Calculated properties

cubic ordered InSb0.25P0.75 (Pm-3m) was studied in GFN1-xTB (tight binding), where its cell volume per atom equals 21 Å³ per atom. Within PBEsol+U, BaCaMo2O8 (I-4) is found to have a cell volume per atom of 15 Å³ per atom. monoclinic TiAg4Te3S (Cm) was studied in DFT (PBEsol), where its cell volume per atom equals 26 Å³ per atom. Within PET-OMAD-S (machine-learned potential), beta-SrBr2 (Fm-3m) is found to have a cell volume per atom of 32 Å³ per atom. In experiments on SrBr2 (P4/n), the volume is 32.22 Å³/atom (diffraction).